HSE06 run on LaCuOTe (space group P4/nmm) finished: computed bandgap = 2.35 eV; vs expt.: band gap 2.4 eV (powder, optical measurement)
HSE06@PBE run on WZ GaAs, uniaxial strain ∥ [0001]: -0.75% finished: computed bandgap = 1.20 eV; vs expt.: unstrained GaAs (phase not stated): band gap 1.42 eV (300 K, from Varshni fit)
RPBE run on Pb2ZrHfO6 (space group Fm-3m) finished: computed bandgap = 2.51 eV
r²SCAN run on VReSe4, nanosheet finished: computed bandgap = 1.05 eV